Simulation summary

At the r2SCAN meta-GGA level, C3Si7 (Cm) (+1.6% biaxial strain in the (001) plane) shows a cell volume per atom of 13.9 Å3/atom.

At the PET-OMAD-S (machine-learned potential) level, Mg5RhAg (P4/mmm) shows a C44 of 34.67 GPa, a νH of 0.294, a polycrystalline longitudinal elastic wave velocity vl of 4.758 km/s, a transverse elastic wave velocity in the polycrystal of 2.568 km/s and a θD from elastic constants of 317.6 K.

According to DFT (PBEsol), HgGeS (Pmn2_1) has a lowest Γ-point phonon frequency excluding acoustic modes (imaginary reported as negative) of 22.08 cm⁻¹.

At the DFT (PBEsol) level, CuCNS (P63mc) (-1.6% uniaxial strain along [1-100]) shows a calculated band gap of 1.85 eV. Experimentally, unstrained CuCNS (P63mc) has a band gap of 3.6 eV.

According to r2SCAN meta-GGA, Cd5S4Se (I4/m) (uniaxially strained by +1% along [001]) has a ⟨ε⊥⟩ of -0.273 %.

According to rSCAN, L12 HfPt3 has a cell volume per atom of 16.1 Å3/atom. In the lab, HfPt3 (P63/mmc) shows a volume of 15.83 Å³/atom (diffraction).

At the HSE06 hybrid DFT level, a nanosheet of Sn2S3Se shows a calculated band gap of 1.88 eV.

At the DFT (PBEsol) level, RhBiTe (P2_13) (at a pressure of 3 GPa) shows a cell volume per atom of 22.3 Å3/atom.

At the PET-MAD-S 1.6 (machine-learned potential) level, LaKF4 (P4/mmm) (on the lattice of LaAgF4) shows a B0 of 80 GPa.

According to HSE06 hybrid DFT, YbSbO4 (I4_1/amd) has a B0 of 144 GPa.

According to rMS-RPBEl, FeCoPtNi (Pmmm) has a net spin moment of 1.45 μB/atom. As measured, Fe0.25Co0.25Ni0.25Pt0.25 (alloy, Fm-3m) has a saturation moment per atom of 1.464 μB (magnetization isotherm at 50 K).

At the DFT (PBEsol) level, RhNiPt2Al4 (Imm2) shows a heat of formation of -0.89 eV per atom.

At the r2SCAN meta-GGA level, Ba3CdO4 (Cmmm) shows an electron effective mass of 0.35 m_0.

According to HSE06 hybrid DFT, AgAl5 (P-3m1) has a density of states within about 0.2 eV of the Fermi energy of 0.329 states/eV per atom.

At the vdW-DF2 level, RbSbTe2 (R3m) shows a θD from elastic constants of 158.1 K.

According to HSE06 hybrid DFT, LiBaAgHfS4 (P-42c) has a calculated min. direct gap of 2.807 eV and a median optical transition energy of 6.915 eV.